Simulation summary

1. GeAs4STe6 (space group P-3m1): r²SCAN+rVV10 theoretical smallest direct gap 0.446 eV
2. La<sub>4</sub>PdO<sub>7</sub> (space group C2/m), +1% axial strain along [001] at fixed cross-section: HSE06 theoretical smallest direct gap 2.581 eV, energy relative to the unstrained cell 0.686 meV/atom, uniaxial stress, positive in tension 1.735 GPa
3. CH3I (space group P21/c): HSE06+D3(BJ) theoretical smallest direct gap 4.453 eV, hole mass (harmonic mean over directions) 1.723 m_e
4. InAl<sub>2</sub>P<sub>3</sub> (space group C2/m), at 1.5 gigapascals: SCAN theoretical smallest direct gap 0.924 eV
5. C<sub>2</sub>H<sub>8</sub>CdI<sub>2</sub>N<sub>4</sub>O<sub>2</sub> (space group P2<sub>1</sub>/c): DD-RSH-CAM theoretical smallest direct gap 5.559 eV
6. Mg<sub>2</sub>Cd<sub>2</sub>ZnO<sub>5</sub> (space group Cm): B1WC theoretical smallest direct gap 2.174 eV
7. FePTe (space group P21/c): HSE06 theoretical smallest direct gap 1.933 eV
8. delafossite CuGaO<sub>2</sub> (space group R-3m): GLLB-SC theoretical smallest direct gap 2.955 eV; vs experiment: CuGaO2 (Pna21): band gap = 1.47 eV (powder, diffuse reflectance absorption edge)
9. tetragonal CHN, at 1 gigapascals: HSE06+D3 theoretical smallest direct gap 8.465 eV, hole mass (harmonic mean over directions) 2.451 m_e
10. Rb<sub>4</sub>F<sub>3</sub>Br (space group Pmmm): HSE06 theoretical smallest direct gap 5.740 eV
11. C6H8N10O10 (space group P-1), -0.5% biaxial strain in the (001) plane: DD-PBE0 theoretical smallest direct gap 5.076 eV
12. CuInBr<sub>4</sub> (space group C2/m): r²SCAN+D3(BJ) theoretical smallest direct gap 0.766 eV
13. KYbBr<sub>3</sub> (space group Pm-3m), (111)-plane biaxial strain: +1.5%: HSE06 (remark: 4f levels left out) theoretical smallest direct gap 5.270 eV, hole mass (harmonic mean over directions) 1.355 m_e, mean in-plane stress, positive in tension 0.444 GPa
14. ordered ZrSe<sub>1.5</sub>Te<sub>0.5</sub> (space group C2/m), uniaxial [010] strain of +0.5%: HSE06+D3 theoretical smallest direct gap 0.618 eV, energy relative to the unstrained cell 0.221 meV/atom, uniaxial stress, positive in tension 0.503 GPa
15. Zn<sub>3</sub>SSe<sub>2</sub> (space group P3m1): HSE06 theoretical smallest direct gap 2.499 eV, hole mass (harmonic mean over directions) 0.382 m_e
16. alpha-PbO (space group P4/nmm): MN15-L theoretical smallest direct gap 2.762 eV; vs experiment: smallest direct gap = 2.84 eV (300 K, optical absorption)
17. ordered Cs<sub>2.5</sub>K<sub>0.5</sub>As (space group P-6m2): HSE06 theoretical smallest direct gap 0.679 eV
18. Se<sub>2</sub>S (space group P1), (001)-plane biaxial strain: -2.4%: N12-SX theoretical smallest direct gap 2.448 eV, hole mass (harmonic mean over directions) 1.409 m_e
19. RbLiH2Br2Cl2 (space group C2): HSEsol theoretical smallest direct gap 5.568 eV
20. MgTiO<sub>3</sub> (space group P4mm): GW (G₀W₀@PBE) theoretical smallest direct gap 5.075 eV; vs experiment: MgTiO3 (R-3): band gap = 3.7 eV (298 K)
21. hexagonal SrNiO<sub>3</sub>, uniaxial [1-100] strain of +3%: r²SCAN+rVV10 theoretical smallest direct gap 1.839 eV
22. Al2CO (space group R-3m): PBEsol0 theoretical smallest direct gap 2.419 eV
23. Sr4Bi2S (space group I4/mmm): TM theoretical smallest direct gap 0.531 eV
24. LaIn2BiSe4 (space group P2/m): PBE0 theoretical smallest direct gap 1.586 eV, median energy of the optical transitions 4.054 eV
25. SiO<sub>2</sub> (space group Ia-3d): HSE06 theoretical smallest direct gap 7.419 eV; vs experiment: SiO2 (P42/mnm): optical gap = 8.75 eV (single crystal, 290 K, optical absorption threshold)
26. hawleyite (CdS): r²SCAN0 theoretical smallest direct gap 3.103 eV; vs experiment: band gap = 2.4 eV (sphalerite)
27. BeSe (space group P63/mmc): GW (G₀W₀@r²SCAN) theoretical smallest direct gap 3.456 eV; vs experiment: BeSe (zincblende, F-43m): smallest direct gap = 5.5 eV (direct gap at zone centre)
28. Mg6O5Se (space group C2/m): HSE06 theoretical smallest direct gap 4.214 eV, shear modulus (Hill average) 69.38 GPa, Young's modulus (Hill average) 176.0 GPa, Poisson's ratio (Hill average) 0.268, longitudinal speed of sound in a polycrystal 7.611 km/s, transverse speed of sound in a polycrystal 4.283 km/s
29. Cs4CuAuAs2 (space group C2/m): HSE06 theoretical smallest direct gap 1.718 eV
30. β-TaNO (space group P2<sub>1</sub>/c): MVS theoretical smallest direct gap 2.813 eV; vs experiment: smallest direct gap = 2.67 eV (powder, optical)
31. 15R-SiC, uniaxial [1-100] strain of -0.8%: LDA theoretical smallest direct gap 3.213 eV; vs experiment: unstrained SiC (3C, F-43m): smallest direct gap = 6.0 eV (298 K)
32. ordered InP<sub>0.5</sub>As<sub>0.5</sub> (space group Pm), (001)-plane biaxial strain: +2.4%: HSE06 theoretical smallest direct gap 0.570 eV